Calculated properties

Formula & Space group & System & measured & Theory & Result \\
\hline
Li2Ba2ZrS5 & C2/m, #12 & - & - & evGW0@r2SCAN & calculated lowest direct bandgap 2.835 eV \\
Al4BAs5 & R3m, #160 & - & - & LAK & calculated lowest direct bandgap 0.908 eV \\
Na7BiO6 & R3, #146 & - & - & GW (G₀W₀@r2SCAN) & calculated lowest direct bandgap 3.341 eV \\
KNaCdTe2 & I-4m2, #119 & - & - & HSE & calculated lowest direct bandgap 1.773 eV; orientationally averaged effective hole mass (harmonic average) 0.551 m0 \\
Cs3Au2Br & Immm & at 1 GPa & - & HSE & calculated lowest direct bandgap 3.181 eV \\
Sr6SiGeO2 & Imm2 & at 2 GPa & - & r²SCAN & calculated lowest direct bandgap 0.361 eV \\
Al2SnO5 & Cmcm, #63 & on the lattice of Al2TiO5 & - & LAK & calculated lowest direct bandgap 4.851 eV \\
SrMg3SnN4 & Cm & +0.75% biaxial strain in the (001) plane & - & evGW@r2SCAN & calculated lowest direct bandgap 2.561 eV \\
kesterite Cu2ZnGeS4 & - & - & band gap = 1.85 eV (kesterite, direct) & DD-RSH-CAM & calculated lowest direct bandgap 2.370 eV \\
BiNbO4 & P2/c, #13 & - & BiNbO4 (P-1): band gap = 3.36 eV (powder, diffuse reflectance) & GW (G₀W₀@HSE06) & calculated lowest direct bandgap 3.607 eV \\
Cd3STe2 & Imm2, #44 & - & - & Hartree-Fock & calculated lowest direct bandgap 7.043 eV \\
YNbO4 & P2/c, #13 & - & YNbO4 (C2/c): optical gap = 4.4 eV (at an unstated temperature, from Tauc plots of transmittance, on a single crystal) & HSE & calculated lowest direct bandgap 5.429 eV \\
CaAg2SiSe4 & I-42m, #121 & - & - & HSE & calculated lowest direct bandgap 1.544 eV \\
MgCdSTe & P3m1, #156 & - & - & HSE & calculated lowest direct bandgap 1.550 eV \\
rock-salt MgSe & Fm-3m, #225 & - & MgSe (zinc blende, F-43m): band gap = 4.05 eV (300 K) & PBE0-1/3 & calculated lowest direct bandgap 4.802 eV \\
Sc3InAl2N6 & P-3m1, #164 & - & - & HSE & calculated lowest direct bandgap 3.281 eV \\